DFT results

Within LDA, rocksalt GeS [Fm3̄m, #225] is found to have a bulk modulus of 76 GPa. In the lab, GeS (alpha-SnS type, Pnma) shows a bulk modulus of 40.7 GPa.
Within PBEsol, Ge₃Si [Cm, #8] (-1.5% biaxial strain in the (001) plane) is found to have an energy relative to the unstrained cell of 5.102 meV/atom and a mean in-plane stress, positive in tension of -2.459 GPa.
cubic BaSnO₃ was studied in PET-OMat-S (machine-learned potential), where its longitudinal speed of sound in a polycrystal equals 6.032 km/s, its transverse speed of sound in a polycrystal equals 3.566 km/s and its elastic Debye temperature equals 480.1 K. As measured, BaSnO3 (Pm-3m) has a longitudinal speed of sound of 6.15 km/s (cubic, single crystal, 298 K, flux-grown), a transverse speed of sound of 3.82 km/s (polycrystal, 95% dense, 295 K, ultrasonic pulse-echo) and a Debye temperature of 522 K (polycrystal, 95% dense, from elastic constants, ultrasonic pulse-echo sound speeds).
AuIn [P4/mmm, #123] (started as Cmmm) was studied in r2SCAN+rVV10, where its volume equals 20.2 Å³/atom.